First-principles data

According to r2SCAN meta-GGA, CuGaSi2O6 [R3] (at 5 GPa) has a volume of 8.7 Å³/atom.
According to MACE-MPA-0+D3(BJ) (machine-learned potential), monoclinic ZrO2 [P21/c] has a volume of 12.1 Å³/atom. Experimentally, it has a volume of 11.72 Å³/atom (diffraction).
At the r2SCAN meta-GGA level, AlAu7 [P2/m] shows a volume of 17.2 Å³/atom.
According to SevenNet-l3i5 (machine-learned potential), Sr2ZnO3 [P-3m1] has a volume of 14.9 Å³/atom.
At the SevenNet-0 (machine-learned potential) level, Rh4Sb4SeS3 [R3] shows a volume of 19.3 Å³/atom.
According to SevenNet-0 (machine-learned potential), Cu4CoAl5 [P4/mmm] (remark: doubtful: it relaxed to a cell whose proportions differ from the given one's by over 8%) has a volume of 13.1 Å³/atom.
According to GGA-PBEsol, TaNb4N5 [R-3m] (at 3 GPa) has a volume of 10.4 Å³/atom.
According to PET-OMat-S (machine-learned potential), W3MoCu2Al10 [P4/mmm] (+0.5% (001) biaxial strain) has a volume of 14.9 Å³/atom.
At the GFN1-xTB (tight binding) level, PbSiGe6 [I-4] shows a volume of 25.7 Å³/atom.
According to SevenNet-l3i5 (machine-learned potential), Sr4Ni3PdIn4 [Pm] (+2% (010) biaxial strain) has a volume of 24.7 Å³/atom.
At the GGA-PBEsol level, PdAuSb2 [P-3m1] (at 2 GPa) shows a volume of 21.3 Å³/atom.
At the HSE06 hybrid DFT level, TaIrCo4 [F-43m] (remark: doubtful) shows a volume of 12.7 Å³/atom.
At the r2SCAN meta-GGA level, FeCr2SnO6 [R3] shows a volume of 10.6 Å³/atom.
At the PET-OMAD-S (machine-learned potential) level, Ca4AgSnN2 [Amm2] (uniaxial [001] strain of -1.2%) shows a volume of 20.4 Å³/atom.
According to rev-vdW-DF2, Cu2MoCl6 [R-3] (+1.5% (0001) biaxial strain) has a volume of 22.1 Å³/atom.
According to r2SCAN meta-GGA, La2Pt3ZnSb4 [P-4m2] has a volume of 23.2 Å³/atom.
At the PET-OMat-S (machine-learned potential) level, Ni8PdAuSn2 [P-1] (at 7.5 GPa) shows a volume of 12.7 Å³/atom.
According to HSE06 hybrid DFT, Zn5STe4 [I-4] has a volume of 27.0 Å³/atom.
At the PET-OMat-S (machine-learned potential) level, VCoGe [P4/nmm] shows a volume of 14.7 Å³/atom.
At the GFN1-xTB (tight binding) level, W2S3 [P2_1/m] (+1% (001) biaxial strain) shows a volume of 17.3 Å³/atom.
According to TPSS, Bi2TeO6 [Cmce] has a volume of 13.6 Å³/atom.
At the CHGNet 0.3.0 (machine-learned potential) level, RbAlSe2O8 [P-3m1] (at 8 GPa) shows a volume of 13.8 Å³/atom.
According to PET-OMat-S+D3(BJ) (machine-learned potential), C24H18N6 [P-1] (-1.2% (010) biaxial strain) (remark: doubtful: it relaxed to a cell whose proportions differ from the given one's by over 8%) has a volume of 9.8 Å³/atom. Measurements on unstrained C24H18N6 (P-1) find a volume of 10.20 Å³/atom (298 K, diffraction).
At the HSE06 hybrid DFT level, barium aluminum niobate [Fm-3m] (+1% (111) biaxial strain) shows a volume of 12.7 Å³/atom.